Crystal; Symmetry; System; Method; Remark; Result; lab value
CsScHf2O6; Amm2; -; GGA-PBE; doubtful; electron band mass 1.69 m_0; -
Ge1 O8 Ti1 Zr2; Cm, no. 8; -; GGA-PBEsol; doubtful; direction-averaged hole mass mh (harmonic mean) 7.498 m_0; -
wurtzite lithium bromide; P6₃mc, no. 186; -; vdW-DF2; -; average volume per atom 27 A^3/atom; LiBr (Fm-3m): volume 20.81 Å³/atom (diffraction)
niobium(IV) selenide; -; sheet, -2.4% in-plane uniaxial strain perpendicular to the shortest lattice vector; GFN1-xTB (tight binding); -; "density of states within about 0.2 eV of the Fermi energy 1.593 states/eV per atom; E_strained − E_unstrained 0.067 meV per atom; uniaxial membrane stress (negative in compression) 0.125 N/m"; -